DFT results

r2SCAN meta-GGA predicts that Ga-II in I-43d has a volume of 17.8 Å³ per atom. When Ga (Cmcm) is measured, the volume is 18.68 Å³/atom (257 K, diffraction).
PET-MAD-S 1.6 (machine-learned potential) predicts that AlNi in R-3m (biaxially strained by +4.5% in the (0001) plane) has a volume of 13.0 Å³ per atom. Experimentally, unstrained AlNi (Pm-3m) has a volume of 11.96 Å³/atom (diffraction).
MACE-MPA-0 (machine-learned potential) gives NbCo in Pm-3m ([111] axis strained uniaxially by +0.5%) a volume of 14.6 Å³ per atom.
DFT (PBEsol) predicts that RuAl2 in I4/mmm has a volume of 13.7 Å³ per atom.
DFT (PBEsol) gives Hg5Se4Te in I-4m2 ([001] axis strained uniaxially by -2%) a volume of 30.0 Å³ per atom.
LAK gives K2PbBr6 in P4/mnc a volume of 33.8 Å³ per atom.
DFT (PBE) gives Hf2SnSe6 in Immm a volume of 24.6 Å³ per atom.
DFT (PBE) gives PtNi3Si4 in Pm ([010] axis strained uniaxially by -3%) a volume of 13.0 Å³ per atom.
DFT (PBEsol) predicts that WC2 in P6222 has a volume of 8.7 Å³ per atom.
DFT (PBE) predicts that Hf3NbTi2C6 in C2/m (biaxially strained by +0.5% in the (001) plane) has a volume of 11.6 Å³ per atom.
MACE-MPA-0 (machine-learned potential) predicts that α-LiAlO2 has a volume of 8.3 Å³ per atom. Measurements on LiAlO2 (P41212) find a volume of 10.52 Å³/atom (diffraction).
DFT (PBE) predicts that orthorhombic NiGe in Pnma (biaxially strained by -1% in the (010) plane) has a volume of 13.6 Å³ per atom. Measurements on unstrained NiGe (Pnma) find a volume of 13.40 Å³/atom (diffraction).